Calculated properties

crystal & symmetry & method & result & experiment \\
\hline
CuAlSe2 & P42/m & PBE0-1/3 & theoretical min. direct gap 5.425 eV & CuAlSe2 (I-42d): band gap = 2.61 eV (diffuse reflectance) \\
Al3 As4 In3 P2 & P3m1 & r2SCANh & theoretical min. direct gap 1.507 eV; median optical excitation energy 4.978 eV & - \\